Task: estimate the DFT-PBEsol result for V3N [P6_322].
Answer: ρ_calc 6.208 g/cm^3, nearest-neighbor distance averaged over all atoms 1.947 Å, length of lattice vector a 4.777 Å, unit-cell edge length c 4.517 Å and ⟨dNN⟩ (V site, 2-fold coordination) 1.947 Å
Experimentally, V3N (phase not stated) has a density of 5.987 g/cm³ (X-ray density).

Q: What does DFT-PBEsol give for ScAl2GaN4 [R-3m]?
A: The ρ_calc is 5.008 g/cm^3, the nearest-neighbor distance averaged over all atoms is 2.082 Å, the length of lattice vector a is 2.979 Å, the unit-cell edge length c is 29.07 Å and the ⟨dNN⟩ (Al site, 6-fold coordination) is 2.061 Å.

Task: estimate the DFT (LDA) result for boron nitride (BN) [Fmm2] ((010)-plane biaxial strain: -0.5%).
Answer: V/N 9 Å³/atom
When unstrained BN (F-43m) is measured, the volume is 5.91 Å³/atom (diffraction).

Q: What does DFT-r2SCAN give for hexagonal rhenium diboride [P6_3/mmc]?
A: The ρph(300 K) in the ab plane is 12.69 μΩ cm, the phonon-limited electrical resistivity ρc at 300 K is 2.981 μΩ cm, the electron-phonon interaction constant lambda is 0.230 and the electronic MFP λe (T = 300 K) is 17.68 nm.

Q: What does DFT (LDA) give for Al3As2Sb [I-4m2]?
A: The elastic constant C13 is 51.90 GPa, the elastic constant C33 is 100.1 GPa, the elastic constant C44 is 46.83 GPa, the νH is 0.273, the empirically predicted hardness HV is 5.533 GPa and the polycrystalline longitudinal elastic wave velocity vl is 5.403 km s⁻¹.

Task: estimate the DFT (LDA) result for α-germanium(II) telluride (under 3 GPa pressure) (remark: doubtful: the gap is so narrow that the bands may be crossed or inverted).
Answer: calculated minimum direct band gap 0.215 eV

Q: What does DFT-PBE give for L12 YPt3 [Pm-3m] (+1% biaxial strain in the (001) plane)?
A: The mean density of states in a window of roughly ±0.2 eV centred on EF is 0.735 states/eV per atom, the average Fermi velocity is 3.863 10⁵ m/s, the total energy per atom referenced to zero strain is 2.437 meV per atom and the direction-averaged in-plane stress σip (positive for tension) is 2.175 GPa.

Q: What does DFT-PBEsol give for LaRh2Si2 [I4/mmm] (remark: without LO-TO splitting)?
A: The highest Γ-point phonon frequency is 365 cm⁻¹.

Task: estimate the DFT-r2SCAN result for B2 cobalt monoaluminide [Pm-3m] (uniaxial strain ε = +2% along [001]).
Answer: mean density of states in a window of roughly ±0.2 eV centred on EF 0.372 states/eV per atom, free-carrier plasma energy averaged over all directions 3.800 eV, ωp (basal plane) 3.712 eV, c-axis Drude plasma frequency 3.972 eV, product of resistivity and electron mean free path, averaged over directions 19.26 10⁻¹⁶ Ω m² and ρ0λ within the basal plane 21.55 10⁻¹⁶ Ω m²

Task: estimate the DFT-PBEsol result for Rb2PtC2 [P-3m1] ((0001)-plane biaxial strain: -1.5%) (remark: without LO-TO splitting).
Answer: highest Γ-point phonon frequency 1797 cm⁻¹
Experiment gives unstrained Rb2PtC2 (P-3m1) a highest zone-centre phonon of 1833 cm⁻¹ (powder, Raman).

Task: estimate the DFT-r2SCAN result for rock-salt SnAs [Fm-3m] (at 3 GPa).
Answer: mean density of states in a window of roughly ±0.2 eV centred on EF 0.297 states/eV per atom, average Fermi velocity 15.44 10⁵ m/s, free-carrier plasma energy averaged over all directions 9.017 eV and product of resistivity and electron mean free path, averaged over directions 9.383 10⁻¹⁶ Ω m²

Q: What does optB88-vdW give for cesium hexaiodostannate(IV) (Cs2SnI6) [Fm-3m]?
A: The polycrystalline longitudinal elastic wave velocity vl is 2.163 km s⁻¹, the vt (polycrystal) is 1.150 km s⁻¹ and the Debye temperature from elastic constants is 107.2 K.

Task: estimate the DFT-r2SCAN result for ZnIn2 [Fm-3m].
Answer: resistivity ρ at 300 K 8 μΩ cm

Q: What does GW (G0W0@LDA) give for antifluorite Li2Te [Fm-3m]?
A: The calculated minimum direct band gap is 4.534 eV.

Q: What does PBE+D3(BJ) give for sodium monoxide (Na2O) [Fm-3m]?
A: The V/N is 14 Å³/atom.
In experiments on it, the volume is 14.25 Å³/atom (diffraction).

Q: What does PET-OMAD-S (machine-learned potential) give for half-Heusler LiMgP (remark: without LO-TO splitting)?
A: The highest Γ-point phonon frequency is 342 cm⁻¹.

Q: What does DFT-PBEsol give for rhombohedral yttrium oxide fluoride?
A: The length of lattice vector a is 3.761 Å, the unit-cell edge length c is 18.74 Å, the ρ_calc is 5.378 g/cm^3, the nearest-neighbor distance averaged over all atoms is 2.296 Å, the minimum first-shell distance around O is 2.241 Å and the d_max from O to its first coordination shell is 2.246 Å.
Experiment gives YOF (R-3m) a = 3.826, c = 18.97 Å (rhombohedral, hexagonal axes) and a density of 5.23 g/cm³ (rhombohedral, powder, X-ray density, X-ray diffraction).

Q: What does DFT-PBEsol give for Ga2AlN3 [P-3m1]?
A: The V/N is 9 Å³/atom.

Q: What does HSE06@PBE give for antifluorite disodium selenide ((001)-plane biaxial strain: +3%)?
A: The calculated bandgap is 2.7 eV.

Task: estimate the DFT-PBEsol result for InAlN2 [R-3m] (on the lattice of ScAlN2).
Answer: Hill shear modulus 167.4 GPa, polycrystalline Young's modulus (Hill) 419.7 GPa, elastic constant C11 500.6 GPa, elastic constant C12 173.7 GPa and elastic constant C13 164.4 GPa

Task: estimate the PET-OMAD-S (machine-learned potential) result for B1 caesium fluoride ((001)-plane biaxial strain: -2%).
Answer: V/N 26 Å³/atom
Experimentally, unstrained CsF (Fm-3m) has a volume of 27.11 Å³/atom (diffraction).

Task: estimate the DFT-PBEsol result for sobolevskite (PdBi) [P63/mmc] (on the lattice of PdTe).
Answer: nearest-neighbor distance averaged over all atoms 2.781 Å and ⟨dNN⟩ (Bi site, 6-fold coordination) 2.781 Å

Q: What does DFT-PBEsol give for 2H-zinc(II) sulfide ((0001)-plane biaxial strain: +1.6%)?
A: The lowest zone-centre optic mode frequency (negative when imaginary) is 69.44 cm⁻¹, the average lattice thermal conductivity at 300 K is 36.36 W/(m·K), the κL (⊥ c, 300 K) is 36.66 W/(m·K), the c-axis phonon thermal conductivity κph at T = 300 K is 35.76 W/(m·K) and the average κL at 300 K (isotopically pure) is 40.39 W/(m·K).
When unstrained ZnS (phase not stated) is measured, the thermal conductivity is 27.2 W/(m K) (293 K). When unstrained ZnS (wurtzite, P63mc) is measured, the thermal conductivity is 27 W/(m K) (in the basal plane). When unstrained ZnS (zincblende, F-43m) is measured, the thermal conductivity is 26.4 W/(m K) (273 K, mineral).

Q: What does RPBE give for zinc monoselenide (ZnSe)?
A: The calculated minimum direct band gap is 1.197 eV.
Experiment gives ZnSe (F-43m) a band gap of 2.67 eV (cubic, 300 K).